| compound | symmetry | system | method | result | experiment |
|---|---|---|---|---|---|
| NaCl-type SrTe | - | -1.2% (110) biaxial strain | PBE0@PBE | calculated smallest direct gap 3.842 eV | unstrained SrTe (Fm-3m): smallest direct gap = 3.6 eV (optical spectroscopy) |
| RbO3I | R3m, #160 | - | DFT-r2SCAN | volume 19 Å³/atom | RbO3I (Pm-3m): volume = 18.47 Å³/atom (diffraction) |